DFT results

1. Mo$_{2}$Ag$_{2}$Cu in I4mm: SevenNet-l3i5 (machine-learned potential) elastic constant C44 85.69 GPa
2. NaCl-type barium oxide: DFT-PBE elastic constant C44 36.43 GPa; vs measured: C44 33.7 GPa (experimental value quoted from Madelung's handbook)